First-principles data

AlAu2Zr3 (P4/mmm) by r²SCAN -> volume per atom 19.3 A^3/atom
Cl2F4Rb2Zr (C2/m) by r²SCAN -> volume per atom 22.6 A^3/atom
Bi6NiRh (C2/m) by r²SCAN+rVV10 -> volume per atom 27.6 A^3/atom
huntite-type Al3B4LuO12 by r²SCAN -> volume per atom 8.9 A^3/atom
Ce3N8PaSr4 (R-3m) by r²SCAN -> volume per atom 17.2 A^3/atom
Co2IrRhSe8 (P2/m) by r²SCAN -> volume per atom 18.5 A^3/atom
AlGa4Pt3Sr2 (P-4m2) by r²SCAN -> volume per atom 19.9 A^3/atom
C7H9Cl4Hg2NO (P-1) by r²SCAN+rVV10 -> volume per atom 13.3 A^3/atom; vs experiment: volume = 13.79 Å³/atom (150 K, diffraction)
Mg5Pb3Rb2 (I4/mmm) by r²SCAN -> volume per atom 31.2 A^3/atom
Se6Sm2Tl3Tm (C2/m) by r²SCAN+rVV10 -> volume per atom 28.9 A^3/atom
OSr2Te (Cmcm) by r²SCAN+rVV10 -> volume per atom 28.1 A^3/atom
Ge3Hf5N (P63/mcm) by r²SCAN -> volume per atom 16.7 A^3/atom
O7Rh2Sc2 (Fd-3m) by r²SCAN -> volume per atom 10.7 A^3/atom
Sc2SeY (Cmcm) by r²SCAN -> volume per atom 23.1 A^3/atom
ordered W0.5Mo0.5Rh3 (P-6m2) by r²SCAN -> volume per atom 14.0 A^3/atom
CrNb3Ru2 (Cmmm) by r²SCAN -> volume per atom 15.4 A^3/atom